{"compound": "ordered Hf₀.₅Ti₀.₅O₂(100) surface", "space_group": "#113", "system": "7.1 Å film", "method": "PBE", "ionization energy [eV]": 7.59}
{"compound": "Nb₃MoCo₂(110) surface", "space_group": "#42", "system": "8.5 Å film", "method": "PBEsol", "work function [eV]": 4.32}
{"compound": "NbVC(010) surface", "space_group": "#11", "system": "7.5 Å film", "method": "PBEsol", "work function [eV]": 3.51}
{"compound": "CsCuCl2Br", "space_group": "Cmcm", "method": "PBEsol", "net moment [μB/atom]": 0.20}
{"compound": "Pt₅Ni₃Ge₂Si₆", "space_group": "#6", "system": "neutral missing Ni atom (site 2 of 3), 32-atom cell", "method": "WC", "density of states within about 0.4 eV of the Fermi level [states/eV per atom]": 0.306}
{"compound": "arsenious oxide (As₂O₃)", "space_group": "#43", "system": "2D sheet, 1 layer", "method": "PBE+D2", "ionization energy [eV]": 6.09}
{"compound": "Tl3AlGa2Se5Te", "space_group": "Cm", "method": "revPBE+D3(BJ)", "remark": "doubtful: it includes the strain energy of another functional's geometry", "energy of formation [eV/atom]": -0.32}
{"compound": "ordered Mg₀.₂Zn₀.₈O", "space_group": "#8", "system": "neutral missing Zn atom (site 4 of 4), 30-atom cell", "method": "LDA", "net spin moment of the cell [μB]": 2, "largest spin moment on one atom [μB]": 0.319}
{"compound": "Heusler TiFe₂Sn", "space_group": "#225", "method": "r2SCAN", "density of states within about 0.4 eV of the Fermi level [states/eV per atom]": 0.147}
{"compound": "MoSTe", "system": "P replacing S in a sheet, 14.3% P", "method": "revPBE", "remark": "doubtful: the moment doesn't fit the electron count, so bands are partly filled on this k-mesh", "net spin moment of the cell [μB]": 0.857, "largest spin moment on one atom [μB]": 0.293}
{"compound": "SnCuO₂", "space_group": "#99", "method": "rVV10", "mean Fermi velocity [10⁵ m/s]": 3.732}
{"compound": "GaBAs₂", "space_group": "#115", "system": "Si replacing Ga, 10% Si", "method": "r2SCAN", "computed widest gap near the Fermi level [eV]": 0.591, "computed gap between filled and empty levels [eV]": 0.000}
{"compound": "Ga₂NAs", "space_group": "#160", "method": "PET-MAD-S 1.6 (machine-learned potential)", "energy of formation [eV/atom]": -0.17}
{"compound": "ordered PtGe₀.₅Si₀.₅(110) surface", "space_group": "#99", "system": "7.3 Å film", "method": "PBE", "remark": "doubtful: it includes the strain energy of another functional's geometry", "surface energy [J/m2]": 0.55}
{"compound": "Si₆CGe₅", "space_group": "#25", "system": "B replacing Si (site 2 of 4), 1 in 12", "method": "PBE", "remark": "doubtful", "substitution energy [eV]": 1.49}
{"compound": "nickel disilicide (NiSi₂)", "space_group": "#225", "expt.": "volume 13.17 Å³/atom (diffraction)", "method": "PBEsol", "volume [Å³/atom]": 13.1}